SCAN predicts that Nb2Cr2CN (space group P4mm) (-1.5% biaxial strain in the (001) plane) has a calculated band gap of 0.00 eV.

PBEsol predicts that CaTaB4C4 (space group P4/m, #83) has a density of 5.792 g/cm³, a mean distance to the nearest neighbour of 1.716 Å, a lattice constant a of 5.288 Å, a lattice constant c of 3.203 Å and a mean distance from the Ta site to its 16 nearest neighbours of 2.555 Å.

PBE gives YCoC2 (space group Amm2, #38) a volume of 12.1 Å³ per atom.

PBE predicts that InBNP (space group P3m1, #156) (remark: without LO-TO splitting) has a highest zone-center phonon frequency of 901 cm⁻¹.

PBEsol predicts that C15 CaPd2 has a density of states within about 0.2 eV of the Fermi level of 0.574 states/eV per atom.

PBEsol gives Cd4SSeTe2 (space group P3m1, #156) a volume of 30.2 Å³ per atom.

PBE+U gives Ni3AsF12 (space group Im-3m, #229) a largest spin moment on one atom of 1.720 μB.

GFN1-xTB (tight binding) predicts that carborundum (space group P3m1, #156) has a density of states within about 0.2 eV of the Fermi level of 0.246 states/eV per atom.

PBEsol predicts that TiGeSi2O8 (space group P3m1, #156) has a calculated band gap of 4.46 eV.

PBEsol predicts that Ti3PtSi4 (space group Pm, #6) has a formation energy of -0.66 eV per atom.

PBE gives Cd7SSe2Te4 (space group Cm) (+1.6% biaxial strain in the (001) plane, other dimensions held) a mean distance to the nearest neighbour of 2.734 Å, a shortest distance from S to its first shell of neighbours of 2.601 Å and a longest distance from S to its first shell of neighbours of 2.687 Å.

mBJ predicts that rubidium fluorosulfite (space group P21/m, #11) (+2% biaxial strain in the (001) plane, other dimensions held) (remark: doubtful) has a mean electron effective mass of 2.10 electron masses.

PBEsol predicts that a sheet of Bi2SeS2 has an electron affinity of 3.98 eV.

PBE predicts that Sc8InGaAl2N12 (space group P-1, #2) (-3% biaxial strain in the (001) plane) (remark: doubtful) has a static dielectric constant of 41.9.

PBEsol gives brannerite-type cadmium metavanadate a lattice constant a of 9.387 Å, a lattice constant b of 3.542 Å, a lattice constant c of 6.953 Å, a density of 4.855 g/cm³, a mean distance to the nearest neighbour of 1.784 Å and a β of the conventional cell of 113.4 °. Experimentally, it has a = 9.37, c = 6.955 Å (powder X-ray diffraction, on the paper's own axes) and a density of 4280 kg/m³.

r2SCAN predicts that GeBiSbSe4 (space group I-4m2) (at 3 GPa) has a volume of 25.7 Å³ per atom.